| Formula | Symmetry | Case | Method | Remark | Total magnetic moment per atom [Bohr magnetons per atom] | lab value |
|---|---|---|---|---|---|---|
| MnPb4Se2Te3 | I4mm, tetragonal | +1.2% biaxial strain in the (001) plane | HSE06 | not the ground state | 0.50 | - |
| L12 Pt3Co | - | +2% biaxial strain in the (110) plane, other dimensions held | r²SCAN | doubtful: the run may have ended in a false, metastable or unconverged electronic or spin state | 0.83 | unstrained Co0.25Pt0.75 (Pm-3m): saturation moment per atom 0.7 μB |
| Pu4SeS3 | Pm-3m | +2.4% biaxial strain in the (001) plane, other dimensions held | PBEsol | - | 2.84 | - |
| C6H8Cl6Cu2N4 | P-1, triclinic | - | SOGGA11 | not the ground state | 0.08 | - |
| CrSbS2 | C2/m, monoclinic | - | LDA | - | 0.00 | - |
| PtCoAs | F-43m, cubic | - | rSCAN | - | 0.33 | - |
| CoFeNb10 | I4/mmm, tetragonal | - | PBEsol | - | 0.04 | - |
| V2Pt3S4Se6 | P3m1 | -0.75% biaxial strain in the (0001) plane | rev-vdW-DF2 | - | 0.16 | - |
| Co2IrGeSi2 | Amm2, orthorhombic | - | HSE06 | doubtful: it relaxed to a cell whose proportions differ from the given one's by over 8% | 0.45 | - |
| GaCo6MgC2 | Fm-3m, cubic | +3% uniaxial strain along [111] | BEEF-vdW | - | 0.11 | - |
| Heusler Co2MnSi | Fm-3m, cubic | +1.6% biaxial strain in the (001) plane | PBEsol | - | 1.25 | unstrained Co2MnSi (L21, Fm-3m): saturation moment per atom 1.2 μB (polycrystal, bulk sample) |
| Al2PtNi | P4/mmm, tetragonal | on the lattice of RhPtAl2 | LDA | - | 0.00 | - |
| Ni3Pd2Co2 | Cm, monoclinic | +4.5% shear strain between [010] and [100] | r²SCAN | - | 0.96 | - |
| MoCrN2 | P4/mmm, tetragonal | at 9 GPa | r²SCAN | doubtful | 0.34 | - |
| HCoOCl | P6_3mc, hexagonal | spins parallel | r²SCAN | - | 0.75 | - |
| SnCoAu2 | P4/mmm, tetragonal | - | HSE06 | doubtful: the run may have ended in a false, metastable or unconverged electronic or spin state | 0.57 | - |
| MoCo4Cu | I422 | - | r²SCAN | - | 0.94 | - |
| Cr2MnO8 | P-3, trigonal | spins up-up-down | r2SCAN+rVV10 | - | 0.09 | - |
| CoCu2I4 | Fmm2, orthorhombic | +2.25% biaxial strain in the (001) plane, other dimensions held | HSE06 | - | 0.00 | - |
| MoMnGaC | P-3m1 | - | HSE06 | - | 0.78 | - |
| FeLaO3 | Imma, orthorhombic | - | PBEsol+U | - | 1.00 | FeLaO3 (orthorhombic perovskite, Pnma): saturation moment per atom 0.0088 μB (single crystal, in a saturating field, weak ferromagnetic moment of canted antiferromagnet) |
| Fe2LiB2 | I4/mmm, tetragonal | on the lattice of MgFe2B2 | PBEsol | - | 0.00 | - |
| SnMnSc | Pnma, orthorhombic | - | PBEsol | - | 0.00 | - |
| Co2Ir3W | C2/m, monoclinic | -1.5% uniaxial strain along [001] | PBEsol | doubtful | 0.36 | - |
| Heusler Co2FeGe | Fm-3m, cubic | +1% biaxial strain in the (001) plane | mBEEF | - | 1.50 | unstrained Co2FeGe (Fm-3m): saturation moment per atom 1.498 μB (polycrystal, saturation magnetization) |
| Y2CoWO6 | R-3 | spins alternating (0001) planes | r²SCAN | - | 0.10 | - |
| Re4Fe2PtPd3 | P4mm | - | vdW-DF-cx | - | 0.35 | - |
| Cr2Ba3O8 | R-3m, rhombohedral | +2.25% biaxial strain in the (10-10) plane, other dimensions held | HSE06 | - | 0.15 | - |
| MnFeS3 | P2_1/m, monoclinic | - | HSE06 | - | 1.03 | - |
| Fe2SrBa3Se9 | P3m1, trigonal | - | WC | not the ground state | 0.00 | - |
| V2CrCN2 | Fmmm, orthorhombic | +0.5% biaxial strain in the (001) plane | r²SCAN | doubtful | 0.00 | - |
| TiMnCl6 | R-3, rhombohedral | +1.12% shear strain between [11-20] and [0001] | HSE06 | - | 0.62 | - |